Simulation summary

Na2FeRuO4 (P2/m); r2SCAN+U; volume per atom 10.6 Å3/atom
orthorhombic SnS (Pnma, No. 62); GGA-PBE; volume per atom 25.6 Å3/atom; vs measured: volume 24.54 Å³/atom (diffraction)
BiLuO3 (P3m1, No. 156); r²SCAN; volume per atom 14.1 Å3/atom
Ba3BiMnF5 (R-3m); r²SCAN; volume per atom 22.8 Å3/atom
SrI2 (Fm-3m); r2SCAN+rVV10; volume per atom 42.2 Å3/atom; vs measured: SrI2 (Pbca): volume 41.45 Å³/atom (diffraction)
VCrNaF6 (P312, No. 149); r2SCAN+U; volume per atom 12.8 Å3/atom
RhMn2P2 (P-4m2, No. 115); r²SCAN; volume per atom 14.2 Å3/atom
alpha′-CaB2H8; HSE06; volume per atom 10.3 Å3/atom
TlC4F (P1, No. 1); r2SCAN+rVV10; volume per atom 13.6 Å3/atom
BaNdMo2O6 (P4/mmm), no spin; GGA-PBE; volume per atom 13.1 Å3/atom
HoLuB2O6 (P-1, No. 2); GGA-PBE; volume per atom 11.2 Å3/atom
C2H4O2Se (P21); r2SCAN+D3; volume per atom 12.3 Å3/atom
rock-salt BiSc; r2SCAN+rVV10; volume per atom 26.8 Å3/atom
tetragonal YOCl (P4/nmm); r²SCAN; volume per atom 16.9 Å3/atom; vs measured: volume 16.75 Å³/atom (diffraction)
Rh2Ir2Pt2Al7 (R-3m); r²SCAN; volume per atom 14.3 Å3/atom
NbVF6 (R-3); r2SCAN+rVV10; volume per atom 13.3 Å3/atom
Rh4La13Sb9Te4 (R3, No. 146); r²SCAN; volume per atom 31.9 Å3/atom
Sb2As2Te3 (R-3m, No. 166); r2SCAN+rVV10; volume per atom 27.8 Å3/atom
HgFe2BaAs2 (P4mm, No. 99); r²SCAN; volume per atom 22.3 Å3/atom
Be2NCl (I-42d, No. 122); r²SCAN; volume per atom 10.9 Å3/atom
Cr2Li7O2F9 (C2/m, No. 12); r2SCAN+rVV10; volume per atom 9.5 Å3/atom
CsAs2F7 (C2/m, No. 12); r²SCAN; volume per atom 18.4 Å3/atom
GaZn2LiO4 (Pc, No. 7); r2SCANh; volume per atom 11.2 Å3/atom
SiN2H2 (I-42d, No. 122); r²SCAN; volume per atom 9.2 Å3/atom
Ni2Sr3O5F2 (I4/mmm, No. 139); r²SCAN; volume per atom 12.7 Å3/atom
PtCaSiH (P4/nmm, No. 129); r²SCAN; volume per atom 16.1 Å3/atom
AuAgS (C2/c, No. 15); r2SCAN+rVV10; volume per atom 20.3 Å3/atom
NiFe3Sr2As4 (Ccce, No. 68); r²SCAN; volume per atom 19.4 Å3/atom
SrAg2O2 (I41/amd, No. 141); r2SCAN+rVV10; volume per atom 16.3 Å3/atom
HfZr2O6 (I41/amd); r²SCAN; volume per atom 14.2 Å3/atom
EuBa2O2I2 (I4/mmm, No. 139); r2SCAN+rVV10; volume per atom 27.9 Å3/atom
Sn4RhLi (I4/mcm, No. 140); GGA-PBE; volume per atom 21.5 Å3/atom; vs measured: volume 20.55 Å³/atom (diffraction)